{"compound": "HfWMo2N4", "space_group": "C2/m", "system": "+1% biaxial strain in the (001) plane", "method": "SevenNet-l3i5 (machine-learned potential)", "volume [Å³/atom]": 10.8}
{"compound": "Mn₆RuPd", "space_group": "P-6m2, no. 187", "system": "under biaxial strain of +0.75% in the (0001) plane", "method": "GGA-PBEsol", "volume [Å³/atom]": 11.4}
{"compound": "beta-Ca₃Al₂N₄", "system": "[001] axis strained uniaxially by +2%", "method": "GGA-PBE", "longest distance from Al to its first shell of neighbours [Å]": 1.975, "mean transverse strain [%]": -0.486}
{"compound": "orthorhombic perovskite MgGeO₃", "method": "GGA-PBEsol", "longest distance from Ge to its first shell of neighbours [Å]": 1.932}
{"compound": "SrAu₂", "space_group": "P6/mmm, no. 191", "system": "-1.5% equibiaxial strain in (0001), other strain components zero", "method": "PBE+D3(BJ)", "remark": "without LO-TO splitting", "highest zone-center phonon frequency [cm-1]": 142}
{"compound": "VOCl", "space_group": "Pmmn, no. 59", "method": "rVV10", "remark": "without LO-TO splitting", "highest zone-center phonon frequency [cm-1]": 588}
{"compound": "NaOH", "space_group": "Pbcm, no. 57", "system": "under biaxial strain of -0.75% in the (010) plane", "method": "mBJ", "computed smallest direct gap [eV]": 6.842}
{"compound": "BaAl₂TiO₆", "space_group": "P4/mmm, no. 123", "method": "GGA-PBEsol", "volume [Å³/atom]": 10.2}
{"compound": "Ni4MgGe", "space_group": "P-6m2", "system": "at 15 GPa", "method": "r²SCAN", "computed band gap [eV]": 0.00}
{"compound": "SnHgBi₄Te₈", "system": "freestanding sheet", "method": "r²SCAN", "mean distance to the nearest neighbour [Å]": 3.016, "height between the outermost atoms [Å]": 11.56, "lattice constant a [Å]": 4.438, "lattice constant b [Å]": 7.651, "mean distance from the Hg site to its 3 nearest neighbours [Å]": 2.760}
{"compound": "Nb₂Se₅", "space_group": "I4/mmm, no. 139", "system": "under 6 GPa pressure", "method": "GFN1-xTB (tight binding)", "density of states within about 0.2 eV of the Fermi level [states/eV per atom]": 0.899}
{"compound": "Mn₃TeO₆", "space_group": "R-3, no. 148", "system": "-2.25% equibiaxial strain in (11-20), other strain components zero", "method": "r²SCAN", "remark": "not the ground state", "mean distance to the nearest neighbour [Å]": 1.961, "shortest distance from Mn to its first shell of neighbours [Å]": 2.055, "longest distance from Mn to its first shell of neighbours [Å]": 2.320}
{"compound": "Al4Se3S", "space_group": "P3m1", "method": "HSE", "computed band gap [eV]": 1.89}
{"compound": "LiRuN", "space_group": "P6₃mc, no. 186", "method": "TPSS", "volume [Å³/atom]": 12.7}
{"compound": "SiO₂", "space_group": "Ama2, no. 40", "method": "non-SCC DFTB (tight binding)", "volume [Å³/atom]": 14.1, "experiment": "SiO2 (P3221): volume 12.57 Å³/atom (diffraction)"}
{"compound": "beta-SiBr₄", "method": "r2SCAN+D3(BJ)", "volume [Å³/atom]": 33.4, "experiment": "volume 33.91 Å³/atom (147 K, diffraction)"}
{"compound": "PdCo3", "space_group": "P-6m2", "method": "GGA-PBE", "formation energy [eV/atom]": 0.08}
{"compound": "Al2PSb", "space_group": "P-4m2", "method": "PET-OMat-S (machine-learned potential)", "lowest optical phonon at the zone centre (negative if imaginary) [cm⁻¹]": 95.91}
{"compound": "WMo₃S₈", "space_group": "Imm2, no. 44", "method": "PBE+D3(BJ)", "hole mass (harmonic mean over directions) [m_e]": 0.692}
{"compound": "Na₂Cu₂SeTe", "space_group": "P4mm, no. 99", "method": "GGA-PBEsol", "remark": "doubtful: it includes the strain energy of another functional's geometry", "formation energy [eV/atom]": -0.49}
{"compound": "Pt₆GaPb", "space_group": "P4/mmm, no. 123", "system": "under biaxial strain of +1% in the (100) plane", "method": "GGA-PBE", "density of states within about 0.2 eV of the Fermi level [states/eV per atom]": 0.535, "energy relative to the unstrained cell [meV/atom]": 1.782, "mean in-plane stress, positive in tension [GPa]": 1.656}
{"compound": "SnSi₉", "space_group": "I-4m2, no. 119", "method": "GFN1-xTB (tight binding)", "hole mass (harmonic mean over directions) [m_e]": 0.250, "shear modulus (Hill average) [GPa]": 40.39, "Young's modulus (Hill average) [GPa]": 104.0, "elastic constant C11 [GPa]": 144.3, "elastic constant C12 [GPa]": 37.90}
{"compound": "LiAgTa₂O₆", "space_group": "R32, no. 155", "system": "under biaxial strain of +3% in the (0001) plane", "method": "PET-OMat-S (machine-learned potential)", "volume [Å³/atom]": 12.2}
{"compound": "HfZrSi₂O₈", "space_group": "I-4m2, no. 119", "system": "+1.6% equibiaxial strain in (001), other strain components zero", "method": "GGA-PBE", "energy relative to the unstrained cell [meV/atom]": 7.289, "mean in-plane stress, positive in tension [GPa]": 6.279}
{"compound": "CuInO₂", "space_group": "P3m1, no. 156", "system": "under biaxial strain of -1.5% in the (0001) plane", "method": "MACE-MPA-0 (machine-learned potential)", "volume [Å³/atom]": 14.3, "experiment": "unstrained CuInO2 (R-3m): volume 13.60 Å³/atom (diffraction)"}
{"compound": "CsCdI₂Br", "space_group": "Fmmm, no. 69", "method": "GGA-PBEsol", "remark": "doubtful", "mean electron effective mass [m_e]": 0.25}
{"compound": "zinc-blende GeC", "space_group": "F-43m", "system": "+2% biaxial strain in the (001) plane", "method": "GW (G0W0 from PBE)", "computed smallest direct gap [eV]": 3.963}
{"compound": "B2 ScRu", "space_group": "Pm-3m", "system": "at 2 GPa", "method": "GGA-PBEsol", "density of states within about 0.2 eV of the Fermi level [states/eV per atom]": 0.913, "mean Fermi velocity [10⁵ m/s]": 5.208, "melting point [K]": 1969, "experiment": "ScRu (Pm-3m) at ambient pressure: melting point 2033 K (thermal analysis and Pirani-Alterthum method)"}
{"compound": "BaMn₄O₈", "space_group": "R-3m, no. 166", "method": "GGA-PBE", "net magnetic moment [μB/atom]": 0.77}
{"compound": "Ge₂BiSbTe₅", "space_group": "P1, no. 1", "system": "P1 ordered phase, 67% dissimilar pairs", "method": "LDA", "remark": "doubtful: it includes the strain energy of another functional's geometry", "energy relative to the Cm order [meV/atom]": -0.958}
{"compound": "BaAg2ZrTe4", "space_group": "Cmm2", "method": "GGA-PBE", "lattice constant a [Å]": 8.818, "lattice constant b [Å]": 10.61, "lattice constant c [Å]": 6.083, "density [g/cm³]": 5.569, "mean distance to the nearest neighbour [Å]": 2.847, "shortest distance from Zr to its first shell of neighbours [Å]": 2.731}
{"compound": "tetragonal SrTiO₃", "method": "LDA", "lowest optical phonon at the zone centre (negative if imaginary) [cm⁻¹]": 23.27}